Simulation summary

compound, space group, case, functional, remark, result, experimental value
BaPtBiO6 (barium platinum bismuth oxide), P312, "neutral Pt self-interstitial, 27-atom cell", r²SCAN, -, N(E) within ~0.4 eV of EF 0.280 states/eV per atom, -
Hf2PdSi2 (hafnium palladium silicide), Immm, "As replacing Si, 1 in 16", PBEsol, -, N(E) within ~0.4 eV of EF 0.515 states/eV per atom, -
VMo4, R-3m, "(0001) surface, 17.9 Å film", r²SCAN, -, mean nearest-neighbor separation 2.617 Å; film thickness t from the outermost nuclear positions 16.68 Å; smallest interatomic separation 2.444 Å, -
Cu5Al2Si (copper aluminum silicide), I4/mmm, "(100) surface plane, 7.5 Å film", r²SCAN, "doubtful: the cells may differ in a second way, such as a distortion that only some of them made, so their differences needn't come from the stated change", vacuum work function 4.32 eV, -
intermetallic ZrIn3(100), I4/mmm, 10.6 Å film, HSE06, -, calculated E_gap 0.00 eV, -
KLaO2, P63/mmc, "neutral K vacancy, 32-atom cell", PBEsol, -, total spin magnetic moment of the cell 0.999 μB; maximum atom-resolved spin moment 0.078 μB, -
Ba3Sc2BiO9 (barium scandium bismuth oxide), P-3m1, "neutral C in an interstitial position, 30-atom cell, from the pure elements", PBEsol, doubtful, energy of formation -2.41 eV, -
HfIr2In, I4/mmm, "(100) surface, 8.6 Å film", HSE06, -, N(E) within ~0.2 eV of EF 0.407 states/eV per atom, -
Ti3As (titanium arsenide), I-4, -, GAM, -, N(E) within ~0.4 eV of EF 0.900 states/eV per atom, -
Hf4TaMo3Ge4 (hafnium tantalum molybdenum germanide), Pm, -, MACE-MPA-0 (machine-learned potential), -, V/N 17.3 Å³/atom, -
ordered Zr0.25Ti0.75Sb0.5P0.5, P3m1, "neutral antisite Sb on the P sublattice (next to 6 Ti), 32-atom cell", MS-PBEl, -, N(E) within ~0.4 eV of EF 0.412 states/eV per atom, -
TiVSi4 (titanium vanadium silicide), C2/m, "(001) surface plane, 7.1 Å film", HSE06, -, calculated E_gap 0.00 eV, -
intermetallic Ta8Pt(001), Fmmm, 6.8 Å film, r²SCAN, -, N(E) within ~0.2 eV of EF 1.367 states/eV per atom, -
Si7C, Pm, "As substituting for Si (site 2 of 7), 1 in 28", r²SCAN+SOC, -, substitution energy 0.71 eV, -
intermetallic Pt2AuAg3, P-3m1, -, PBEsol, -, N(E) within ~0.4 eV of EF 0.385 states/eV per atom, -
InGa5BAs7, R3m, -, PBEsol, -, bulk elastic modulus 71 GPa, -
bismuth orthosilicate, I-43d, "Zn replacing Bi, 1 in 8", LDA, "doubtful: the moment doesn't fit the electron count, so bands are partly filled on this k-mesh", total spin magnetic moment of the cell 0.553 μB; maximum atom-resolved spin moment 0.031 μB, -
Cd2SnSe3S, Cm, -, r²SCANh, -, calculated E_gap 2.20 eV, -
Ti2Ag5, I4/mmm, "(110) surface, 4.1 Å film", r²SCAN+rVV10, -, vacuum work function 4.16 eV, -
intermetallic BaIn3Bi(100), I4mm, 9.8 Å film, PBEsol, "doubtful: the cells may differ in a second way, such as a distortion that only some of them made, so their differences needn't come from the stated change", film thickness t from the outermost nuclear positions 7.723 Å, -
Cu3AgBr2Cl6, Cm, -, optB88-vdW, doubtful: it includes the strain energy of another functional's geometry, E_f -0.65 eV atom⁻¹, -
TlCrVI6 (thallium chromium vanadium iodide), P312, "(11-20) surface plane, 10.6 Å film", LDA, -, maximum atom-resolved spin moment 3.461 μB, -
Mn4GeS8, F-43m, -, r²SCAN, -, N(E) within ~0.4 eV of EF 0.444 states/eV per atom; DOS spin polarization near EF 76.23 %; maximum atom-resolved spin moment 3.789 μB, -
intermetallic MgY2Ga2, P4/mbm, -, HSE06, doubtful: it includes the strain energy of another functional's geometry, E_f -0.64 eV atom⁻¹, -
K2CdGeSe4, I-42m, -, MACE-MPA-0 (machine-learned potential), -, single-crystal elastic constant C11 26.57 GPa; single-crystal elastic constant C12 13.45 GPa; single-crystal elastic constant C13 7.96 GPa; single-crystal elastic constant C33 65.66 GPa; single-crystal elastic constant C44 -0.61 GPa, -
GeBi4Te7, P-3m1, "Ti replacing Ge, 1 in 4", rVV10, "doubtful: the moment doesn't fit the electron count, so bands are partly filled on this k-mesh", calculated largest energy gap near the Fermi level 0.421 eV; calculated HOMO-LUMO energy gap ΔEHL 0.000 eV, "undoped GeBi4Te7 (P-3m1): band gap 0.22 eV (0 K, intrinsic conductivity against temperature)"
Hf2Zn, I4/mmm, "Ta substituting for Hf, 1 in 18", PBEsol, -, substitution energy 0.67 eV, -
Cd2HgSeTe2(010), Cm, 4.5 Å film, PBEsol, -, surface energy per unit area 0.21 J m⁻², -
intermetallic Ti2WAl(110), Fm-3m, 4.5 Å film, PBEsol, -, surface energy per unit area 2.36 J m⁻², -
BaCuBSe3(001), C2/m, 7.1 Å film, r²SCAN, -, E_vac − E_CBM 3.13 eV, -
BaAuSbTe3(010), P21/m, 6.7 Å film, r²SCAN, -, surface energy per unit area 0.34 J m⁻², -
La3Y2ScTe6, P-1, -, LDA, -, N(E) within ~0.4 eV of EF 0.634 states/eV per atom, -